Computed values

We ran PBEsol on CSi [Pmma, #51] and found that its V/N is 10.6 Å³/atom. Experimentally, CSi (R3m) has a volume of 10.36 Å³/atom (diffraction).
When MoSe4Te4W3 [Cm, #8] (biaxially strained by +1.6% in the (100) plane, cell otherwise fixed) is calculated with HSE06@PBE, the theoretical direct gap E_g,dir is 1.271 eV.